DFT results

Ti4RuAu in P4/mmm, uniaxial strain ∥ [001]: +1.2% / MS-PBEl / computed E_gap 0.0 eV
Ca5Ga2P4 in Cmce, at 2 gigapascals / HSE / density of states within about 0.4 eV of the Fermi energy 0.085 states/eV per atom
Cu3SbS4 in P-43m, -2% isotropic strain within the (110) plane / WC / density of states within about 0.2 eV of the Fermi energy 0.209 states/eV per atom
In5Te6 in C2/m, -1.5% biaxial strain in the (010) plane / HSE / average volume per atom 30 A^3/atom
SrGaSiH in P3m1, -1.2% isotropic strain within the (10-10) plane / PBEsol+D3 / elastic strain energy 1.894 meV/atom / mean in-plane stress (negative in compression) -1.456 GPa
AlGaTe2 in Cm, (001) in-plane biaxial strain of +3%, no out-of-plane cell relaxation / HSE06+D3 / average electron effective mass 0.14 m0
CoPt4 in I4/mmm, -1.6% isotropic strain within the (001) plane / PBEsol+DMFT / largest paramagnetic-state d-shell local moment at long times 1.361 μ_B / maximum short-time (τ = 0) d-shell moment 1.829 μ_B / quasi-particle mass in units of the bare band mass 2.090
KBaSb in F-43m / PET-MAD-S 1.6+D3(BJ) (machine-learned potential) / minimum optical phonon frequency ω_min at the Γ point (imaginary modes negative) 97.52 cm^-1
NaTlAs in C2/m / LDA / average volume per atom 25 A^3/atom
AlB4NP4 in R3m, at 5 gigapascals / GGA-PBEsol / average volume per atom 11 A^3/atom
FeI3 in P-31m / LDA / net magnetization 0.8 μB per atom
LaCoAlGa in Cmc21, on the lattice of YCoAlGa / AM05+U+SOC / computed E_gap 0.0 eV
Sc3In2N5 in Immm / SevenNet-0 (machine-learned potential) / average volume per atom 12 A^3/atom
La2PbI2 in R-3m / rev-vdW-DF2 / average volume per atom 40 A^3/atom
Ga4NP3 in P3m1, uniaxial strain ∥ [1-100]: +1% / GGA-PBEsol / elastic strain energy 0.616 meV/atom / uniaxial stress (tension positive) 1.201 GPa
ZrMnIr in Imma, +1.5% isotropic strain within the (001) plane / MACE-MPA-0 (machine-learned potential) / average volume per atom 16 A^3/atom
K2TlPO4 in Imm2, -0.75% isotropic strain within the (001) plane / r²SCAN (remark: doubtful) / average electron effective mass 1.11 m0
TaCo2 in Fd-3m, uniaxial strain ∥ [111]: -1.5% / GGA-PBEsol / length of lattice vector a 6.628 Å / calculated density 13.64 g cm⁻³ / average nearest-neighbour interatomic distance 2.458 Å / shortest Co–neighbor distance in the first coordination shell 2.328 Å / longest Co bond length in the first coordination shell 2.358 Å / avg. transverse strain ε_T 0.397 %; vs lab value: unstrained TaCo2 (α, MgZn2 type, P63/mmc): density = 12.73 g/cm³ (X-ray density, X-ray diffraction); unstrained TaCo2 (β, f.c.c., Fd-3m): a = 6.729 Å
AgCuSe2 in P2_1/c / r²SCAN / average nearest-neighbour interatomic distance 2.417 Å / length of lattice vector a 6.305 Å / c-axis lattice parameter 6.279 Å / conventional-cell β 106.3 deg / mean distance between the selenium site and the 3 closest atoms 2.469 Å
BaPd2Sb2 in I4/mmm, uniaxial strain ∥ [100]: +3.6% / LDA / density of states within about 0.2 eV of the Fermi energy 0.403 states/eV per atom / elastic strain energy 9.721 meV/atom / uniaxial stress (tension positive) 3.619 GPa
LaSH in P-6m2, at 6 gigapascals / MACE-MPA-0 (machine-learned potential) / average volume per atom 17 A^3/atom
MoRu6 in C2/m, -0.8% biaxial strain in the (001) plane / GFN1-xTB (tight binding) / average volume per atom 15 A^3/atom
CePd2Zn3 in P6/mmm, on the lattice of CeFe2Zn3 / MS-B86bl / computed E_gap 0.0 eV
Sc2PtAl4Pb2 in I4/mmm / r²SCAN / density of states within about 0.2 eV of the Fermi energy 0.361 states/eV per atom
Cu2SnS3 in Immm / HSE / computed E_gap 0.0 eV
NiCr2S4 in Fd-3m, lattice fixed to that of NiRh2S4 / GGA-PBEsol (remark: doubtful) / average nearest-neighbour interatomic distance 2.212 Å / mean distance between the chromium site and the 6 closest atoms 2.348 Å
UPd2Al3 in P6/mmm / PBEsol+SOC (remark: not the ground state) / density of states within about 0.2 eV of the Fermi energy 1.230 states/eV per atom / largest atomic spin magnetic moment 1.575 μ_B / highest atom-resolved orbital moment m_L in absolute value 2.420 μ_B; vs lab value: ordered moment = 0.85 μB (for U)
Mn2Cr3GaS8 in R-3m / HSE (remark: not the ground state) / average volume per atom 19 A^3/atom
MoS2 in R-3m / r2SCAN+D3(BJ) / average volume per atom 18 A^3/atom; vs lab value: MoS2 (R3m): volume = 17.68 Å³/atom (diffraction)
V3FeCo4 in I4/mmm, at 5 gigapascals / GGA-PBEsol / length of lattice vector a 3.510 Å / c-axis lattice parameter 13.87 Å / calculated density 8.634 g cm⁻³ / average nearest-neighbour interatomic distance 2.443 Å / shortest Co–neighbor distance in the first coordination shell 2.433 Å / longest Co bond length in the first coordination shell 2.533 Å
BaTa4C6 in P4/mmm, lattice fixed to that of BaTa4O6 / WC / density of states within about 0.4 eV of the Fermi energy 0.544 states/eV per atom
Mg7NiO8 in P4/mmm / PBEsol+DMFT / largest paramagnetic-state d-shell local moment at long times 1.878 μ_B / maximum short-time (τ = 0) d-shell moment 1.909 μ_B